First-principles data

cubic perovskite CsCdBr3 (space group Pm-3m), on the lattice of CsGeBr3 / r2SCAN / calculated bandgap 1.38 eV; vs experiment: unstrained CsCdBr3 (P63/mmc): optical gap 4.1 eV (experimental value quoted from earlier work)
Ge3Hf3N8 (space group R3) / HSE06@PBE / calculated bandgap 2.20 eV
Al<sub>2</sub>InP<sub>2</sub>As (space group No. 156) / PBEsol0 / calculated bandgap 2.01 eV
Cd<sub>4</sub>Se<sub>3</sub>S (space group No. 215) / HSE06@PBE / calculated bandgap 1.39 eV
B2 TiCo (space group Pm-3m), -1.5% uniaxial strain along [111] / LDA (VWN) (remark: doubtful) / calculated bandgap 0.00 eV; vs experiment: unstrained TiCo (Pm-3m): band gap 0 eV (a metal, no gap)
Zn3HgTe4 (space group P-43m), P-42m order / PBE+D4 / calculated bandgap 0.72 eV
fluorite CdF<sub>2</sub> (space group No. 225), external pressure of 1.5 GPa / PBEsol / calculated bandgap 2.93 eV; vs experiment: CdF2 (cubic fluorite, Fm-3m) at ambient pressure: band gap 8.0 eV
Mo<sub>2</sub>Se<sub>3</sub>Te (space group No. 156), (0001) in-plane biaxial strain of -2.4% / HSE06@PBE / calculated bandgap 1.08 eV; vs experiment: Mo2Se3Te (alloy, P63/mmc): optical gap 1.42 eV (1 layer, photoluminescence peak)
ScGaN<sub>2</sub> (space group No. 156) / B3LYP / calculated bandgap 2.50 eV
tetragonal WO<sub>3</sub> (space group No. 129), (001) in-plane biaxial strain of +0.8% / WC / calculated bandgap 0.40 eV; vs experiment: unstrained WO3 (P21/c): band gap 2.75 eV (crystalline)
PtHfS<sub>4</sub> (space group No. 10), (100) in-plane biaxial strain of -2.4% / GW (G₀W₀@LDA) (remark: doubtful: the step to a band edge, which was taken from another method's bands, may not hold here) / calculated bandgap 1.32 eV
InAl3O6 (space group Pm) / GW (G₀W₀@PBE) / calculated bandgap 4.40 eV
P-AuBr / GW (G₀W₀@PBE) / calculated bandgap 2.55 eV
Al<sub>2</sub>SeS (space group No. 160) / HSE06 / calculated bandgap 2.01 eV
Zr<sub>3</sub>Si<sub>3</sub>N<sub>8</sub> (space group No. 146), (0001) in-plane biaxial strain of -2.4% / HSE06@PBE / calculated bandgap 3.92 eV
Pb<sub>4</sub>S<sub>2</sub>SeTe (space group No. 25), external pressure of 4 GPa / PBE0@PBE (remark: doubtful: the k-points may have missed a band edge, or a crossing of bands) / calculated bandgap 0.91 eV
Al<sub>2</sub>GaInAs<sub>2</sub>Sb<sub>2</sub> (space group No. 6), (001) in-plane biaxial strain of +2.4% / PBE / calculated bandgap 0.00 eV
TaScBa<sub>2</sub>O<sub>6</sub> (space group No. 123) / LDA / calculated bandgap 0.88 eV; vs experiment: TaScBa2O6 (Fm-3m): band gap 4.66 eV (powder, diffuse reflectance)
anatase TiO2 (space group I41/amd), -2% biaxial strain in the (110) plane / GFN1-xTB (tight binding) / calculated bandgap 1.69 eV; vs experiment: unstrained TiO2 (anatase, I41/amd): band gap 3.3 eV
In<sub>5</sub>N<sub>2</sub>P<sub>3</sub> (space group No. 44), uniaxially strained by -0.75% along [100] / vdW-DF-cx / calculated bandgap 0.00 eV
RuZrSr<sub>2</sub>O<sub>6</sub> (space group No. 127), uniaxially strained by +1% along [110] / optB88-vdW / calculated bandgap 0.00 eV
2H delafossite GaCuO<sub>2</sub>, (0001) in-plane biaxial strain of +1.6% / GLLB-SC / calculated bandgap 1.78 eV; vs experiment: unstrained GaCuO2 (delafossite): optical gap 3.6 eV (direct absorption edge)
antiperovskite Na<sub>3</sub>OCl / PBE0 / calculated bandgap 4.44 eV
Zr<sub>2</sub>LaKO<sub>6</sub> (space group No. 38) / PBE / calculated bandgap 3.29 eV
MoWSTe<sub>3</sub> (space group No. 156) / GW (G₀W₀@PBE) / calculated bandgap 0.78 eV
Ta<sub>2</sub>O<sub>5</sub> (space group No. 59), uniaxially strained by +3% along [001] / HSE06@PBE / calculated bandgap 4.40 eV; vs experiment: unstrained Ta2O5 (phase not stated): band gap 3.9 eV
Sn<sub>2</sub>Nb<sub>2</sub>S<sub>3</sub>Se<sub>5</sub> (space group No. 156) / r2SCAN / calculated bandgap 0.00 eV
PbGeC<sub>2</sub> (space group No. 115) / HSE06@PBE / calculated bandgap 1.15 eV
ScB<sub>4</sub>N<sub>5</sub> (space group No. 160) / PBE / calculated bandgap 1.37 eV
Ba<sub>10</sub>P<sub>5</sub>ClBr<sub>4</sub> (space group No. 166) / RPBE / calculated bandgap 1.27 eV
2H-SnS2 (space group P-3m1) / GW (G₀W₀@PBE) / calculated bandgap 2.12 eV; vs experiment: band gap 2.1 eV (berndtite)
2H-GaAs / B3LYP / calculated bandgap 1.46 eV; vs experiment: GaAs (sphalerite, F-43m): band gap 1.43 eV (at Γ)